{"compound": "Sb2WO6", "space_group": "Aea2", "system": "+4.5% biaxial strain in the (010) plane", "experimental value": "unstrained Sb2WO6 (tungstibite, P21212): density 6.9 g/cm³ (single crystal)", "method": "DFT-PBEsol", "unit cell dimension a [Å]": 5.553, "b [Å]": 15.99, "lattice constant c [Å]": 5.664, "mass per unit volume [g/cm3]": 6.912, "nearest-neighbor distance averaged over all atoms [Å]": 1.921, "smallest first-neighbour distance of antimony [Å]": 2.030}
{"compound": "wurtzite HgTe", "space_group": "P63mc", "experimental value": "HgTe (zinc blende, F-43m): highest zone-centre phonon 116 cm⁻¹ (film, 1.5 K, resonant Raman scattering)", "method": "MACE-MPA-0 (machine-learned potential)", "remark": "without LO-TO splitting", "highest phonon wavenumber at q = 0 (without LO–TO splitting) [1/cm]": 121}
{"compound": "RbMgBi", "space_group": "P4/nmm, #129", "method": "PET-OMAD-S (machine-learned potential)", "c44 [GPa]": 8.75, "polycrystalline Poisson's ratio ν (Hill average)": 0.243, "isotropic aggregate V_P [km/s]": 2.551, "polycrystalline transverse sound velocity [km/s]": 1.487, "Debye characteristic temperature from elastic data [K]": 150.1}
{"compound": "LaLuAl2O6", "space_group": "P-3m1, #164", "method": "PBE+D3(BJ)", "harmonic average of the effective mass of holes over crystal directions [m0]": 1.964}
{"compound": "face-centered cubic metallic silver", "system": "uniaxial [001] strain of +1%", "method": "SCC-DFTB (tight binding)", "density of states within about 0.2 eV of the Fermi energy [states/eV per atom]": 0.337, "⟨v_F⟩ [10⁵ m/s]": 11.66, "ΔE vs. the undeformed cell [meV/atom]": 0.061, "axial stress under uniaxial loading (tensile positive) [GPa]": 0.159}
{"compound": "KEuHfWO6", "space_group": "F-43m", "method": "DFT-PBEsol", "magnetic moment [μB/atom]": 0.69}
{"compound": "LiNbO2 (lithium niobite)", "space_group": "P-6m2, #187", "method": "DFT-r2SCAN", "remark": "doubtful: it includes the strain energy of another functional's geometry", "total energy with respect to the P63/mmc-ordered phase [meV/atom]": 602.3}
{"compound": "Ti3Mo3Al4", "space_group": "Amm2", "system": "+3.38% shear strain between [001] and [100]", "method": "DFT (LDA)", "density of states within about 0.2 eV of the Fermi energy [states/eV per atom]": 0.429, "ΔE vs. the undeformed cell [meV/atom]": 7.052, "shear component of the stress tensor [GPa]": 4.452}
{"compound": "α-nickel sulphide", "space_group": "P6_3/mmc, #194", "experimental value": "NiS (R3m): highest zone-centre phonon 370 cm⁻¹ (Raman)", "method": "PET-OMat-S (machine-learned potential)", "remark": "without LO-TO splitting", "highest phonon wavenumber at q = 0 (without LO–TO splitting) [1/cm]": 245}
{"compound": "Ti2CN", "space_group": "P4/mmm, #123", "method": "DFT-PBEsol", "unit cell dimension a [Å]": 3.003, "lattice constant c [Å]": 4.249, "mass per unit volume [g/cm3]": 5.276, "nearest-neighbor distance averaged over all atoms [Å]": 2.124}
{"compound": "CuZn2GaS4", "space_group": "I-42m", "system": "+1.5% uniaxial strain along [001]", "experimental value": "unstrained CuZn2GaS4 (I-42m): a = 5.363, c = 10.587 Å (299 K, diffraction)", "method": "DFT-PBEsol", "unit cell dimension a [Å]": 5.294, "lattice constant c [Å]": 10.75, "mass per unit volume [g/cm3]": 4.324, "nearest-neighbor distance averaged over all atoms [Å]": 2.291, "smallest first-neighbour distance of gallium [Å]": 2.293, "maximum first-shell bond length around gallium [Å]": 2.293}
{"compound": "HfTiSi2", "space_group": "P2_1/m, #11", "method": "PET-OMat-S (machine-learned potential)", "cell volume per atom [Å³ per atom]": 16.1}